DFT results

formula & space group & case & method & remark & volume [A^3/atom] & measured \\
\hline
B1 TaC & - & (001) biaxial strain, ε = -2% & PBE & - & 11 & unstrained TaC (Fm-3m): volume 11.04 Å³/atom (diffraction) \\
LaOI & P4/nmm & - & PBEsol & - & 26 & volume 26.12 Å³/atom (diffraction) \\
Li2TaNbO6 & R3 & +2.4% uniaxial deformation along [11-20] & PBEsol & - & 11 & - \\
GaAlN2 & P3m1 & (10-10) biaxial strain, ε = +1.5% & PET-MAD-S 1.6 (machine-learned potential) & - & 11 & - \\
WZ AlAs & - & - & PBEsol & doubtful & 23 & AlAs (F-43m): volume 22.67 Å³/atom (diffraction) \\
Al2GaP2As & Imm2 & - & PBE & - & 22 & - \\
Si3Ge5 & Cm & - & Tersoff (force field) & - & 22 & - \\
TiSi & Cmmm & (001) biaxial strain, ε = +0.75% & r2SCAN & - & 15 & - \\
alpha-Ga & - & (100) biaxial strain, ε = +1.2% & PBEsol & - & 20 & unstrained Ga (Cmce): volume 19.47 Å³/atom (diffraction) \\
Sn5SiGe6 & P3m1 & (11-20) biaxial strain, ε = -1% & GFN1-xTB (tight binding) & - & 27 & - \\
cubic GaAs & - & (110) biaxial strain, ε = +0.75% & MACE-MPA-0 (machine-learned potential) & - & 24 & unstrained GaAs (F-43m): volume 22.59 Å³/atom (diffraction) \\
BSb & F-43m & - & PBEsol & - & 18 & - \\
Hf3ZrO8 & P1 & (001) biaxial strain, ε = +0.75% & r2SCAN & - & 11 & - \\
HfTiO4 & P-4m2 & - & LDA & - & 10 & - \\
Mn2Fe2Co & Cm & - & MEAM (force field) & - & 12 & - \\
La2BiAlO6 & P4/mmm & - & PBEsol & - & 14 & - \\